Simulation summary

We ran r2SCAN+rVV10 on RbCuBr$_{3}$ (rubidium copper bromide) (Pbcn, No. 60) and found that its density ρ is 4.47 g/cm3, its decomposition energy ΔE$_{d}$ (compound minus competing phases) is 12 meV/atom and its crystal binding energy relative to isolated atoms is 2.94 eV per atom.

We ran r²SCAN on YC7I2 (C2/m) and found that its enthalpy of formation is -0.44 eV per atom.

Experiment gives Tl2ZnI4 (P21) a volume of 38.66 Å³/atom (diffraction). We ran GGA-PBE on Tl$_{2}$ZnI$_{4}$ (thallium zinc iodide) (P2$_{1}$, No. 4) and found that its mean atomic volume is 45.8 A^3/atom.

In experiments on CoMnO3 (R-3), the saturation moment per atom is 0.144 μB (ilmenite, extrapolated to 0 K and infinite field). We ran r2SCAN+rVV10 on CoMnO$_{3}$ (cobalt manganese oxide) (R$\bar{3}$, No. 148) and found that its magnetic moment per atom is 0.00 μB/atom.

We ran r²SCAN on Lu$_{3}$GaGe (lutetium gallium germanide) (Pmc2$_{1}$, No. 26) and found that its magnetic moment per atom is 0.00 μB/atom.

When CePd2Al3 (P6/mmm) is calculated with r²SCAN, the density ρ is 6.63 g/cm3, the decomposition energy ΔE$_{d}$ (compound minus competing phases) is -53 meV/atom, the crystal binding energy relative to isolated atoms is 4.69 eV per atom and the total DOS at the Fermi energy is 0.59 per eV per atom.

In experiments on TaC (Fm-3m), the volume is 11.04 Å³/atom (diffraction). When B1 tantalum monocarbide is calculated with r²SCAN, the mean atomic volume is 11.1 A^3/atom.

When LuLiGeO$_{4}$ (Cmcm, No. 63) is calculated with r²SCAN, the enthalpy of formation is -2.68 eV per atom.

When RbCr$_{2}$F$_{6}$ (rubidium chromium fluoride) (C2, No. 5) is calculated with r2SCAN+U, the density ρ is 3.21 g/cm3.

When half-Heusler CdLiAs is calculated with r²SCAN, the enthalpy of formation is -0.59 eV per atom.

We ran r2SCAN+rVV10 on RuCsBrF$_{5}$ (P2$_{1}$/m, No. 11) and found that its magnetic moment per atom is 0.00 μB/atom.

We ran r²SCAN on ReSrO$_{2}$F$_{2}$ (Pc, No. 7) and found that its largest altermagnetic band splitting is 0.07 eV, its average altermagnetic (AM) splitting of opposite-spin bands is 0.018 eV and its stabilization energy of the best altermagnetic state over the best non-altermagnetic state is 0.0 meV per magnetic atom.

We ran r²SCAN on the Co-In compound CoIn (P6/mmm, No. 191) and found that its enthalpy of formation is 0.02 eV per atom.

When PdVO$_{3}$ (palladium vanadium oxide) (Cmcm, No. 63) is calculated with HSE, the calculated lowest direct bandgap is 2.36 eV.

We ran r²SCAN on Cs$_{2}$BiPaO$_{6}$ (cesium bismuth protactinium oxide) (Fm$\bar{3}$m, No. 225) and found that its mean atomic volume is 16.6 A^3/atom.

When the Gd-Pd-Cd compound Gd$_{2}$PdCd (Fm$\bar{3}$m, No. 225) is calculated with GGA-PBE, the magnetic moment per atom is 0.00 μB/atom.

When GdTeS (Cmce, No. 64) is calculated with GGA-PBE, the magnetic moment per atom is 0.00 μB/atom.

We ran r²SCAN on ScMn$_{6}$GaGe$_{5}$ (scandium manganese gallium germanide) (P$\bar{6}$m2, No. 187) and found that its site magnetic moment (max.) is 2.54 μ_B, its magnetization is 0.00 T, its absolute value of the spin polarization at E$_{F}$ is 0.0 % and its energetic preference for ferromagnetism over the lowest-lying alternative ordering is -10 meV per magnetic atom.

As measured, YMn2Ge2 (I4/mmm) has a density of 6.63 g/cm³ (ThCr2Si2 type, powder, 293 K, from lattice constants, neutron diffraction). When tetragonal YMn2Ge2 (I4/mmm) is calculated with r2SCAN+rVV10, the density ρ is 6.40 g/cm3, the decomposition energy ΔE$_{d}$ (compound minus competing phases) is -74 meV/atom, the crystal binding energy relative to isolated atoms is 4.48 eV per atom and the total DOS at the Fermi energy is 0.56 per eV per atom.

When Cs$_{3}$Sb$_{7}$ (cesium antimonide) (P2$_{1}$, No. 4) is calculated with r2SCAN+rVV10, the mean atomic volume is 44.6 A^3/atom.

When Sr$_{2}$ReO$_{5}$ (strontium rhenium oxide) (C2/m, No. 12) is calculated with r²SCAN, the mass loss as O$_{2}$ in the first decomposition step is 1.4 %.

When the Mg-Ir-Pt-Al compound Mg$_{2}$IrPt$_{2}$Al (P4mm, No. 99) is calculated with r²SCAN, the mean atomic volume is 14.8 A^3/atom.

We ran r2SCAN+rVV10 on Ta$_{2}$S$_{4}$I (P3m1, No. 156) and found that its density ρ is 6.66 g/cm3, its decomposition energy ΔE$_{d}$ (compound minus competing phases) is 53 meV/atom and its crystal binding energy relative to isolated atoms is 5.33 eV per atom.

When the Tb-Co-Ga compound Tb$_{6}$Co$_{2}$Ga (Immm, No. 71) is calculated with r²SCAN, the mean atomic volume is 24.5 A^3/atom.

Experimentally, HgIn2S4 (Fd-3m) has a volume of 22.57 Å³/atom (diffraction). We ran r²SCAN on mercury thioindate (HgIn$_{2}$S$_{4}$) (P$\bar{4}$2c, No. 112) and found that its mean atomic volume is 26.0 A^3/atom.

We ran a test of r2SCAN+U's magnetic order (no splitting calculated) on Mn$_{2}$CrCl$_{6}$ (manganese chromium chloride) (C2/m, No. 12) and found that its mean AM spin splitting at the HSE06 level is 0.000 eV.

We ran r²SCAN on Na$_{2}$Ni$_{3}$S$_{4}$ (sodium nickel sulfide) (Fmmm, No. 69) and found that its magnetic moment per atom is 0.00 μB/atom.

When the Ta-Rh-Sn compound TaRhSn (P$\bar{6}$2m, No. 189) is calculated with r²SCAN, the mean atomic volume is 17.2 A^3/atom.

We ran r2SCAN+U on FrFeSn$_{2}$O$_{6}$ (francium iron tin oxide) (P$\bar{1}$, No. 2) and found that its energetic preference for ferromagnetism over the lowest-lying alternative ordering is -6 meV per magnetic atom.

Experiment gives EuLi2GeS4 (I-42m) a density of 3.694 g/cm³ (tetragonal, 173 K, calculated from X-ray cell). We ran GGA-PBE on EuLi$_{2}$GeS$_{4}$ (I$\bar{4}$2m, No. 121) and found that its density ρ is 3.66 g/cm3, its decomposition energy ΔE$_{d}$ (compound minus competing phases) is -13 meV/atom and its crystal binding energy relative to isolated atoms is 3.88 eV per atom.

When the Tb-Pt-Au-Zn compound Tb$_{2}$PtAuZn$_{2}$ (Pmc2$_{1}$, No. 26) is calculated with GGA-PBE, the density ρ is 11.46 g/cm3, the decomposition energy ΔE$_{d}$ (compound minus competing phases) is 2 meV/atom and the total DOS at the Fermi energy is 0.52 per eV per atom.

When Tl3PS4 (I-43m) is calculated with r2SCAN+rVV10, the magnetic moment per atom is 0.00 μB/atom.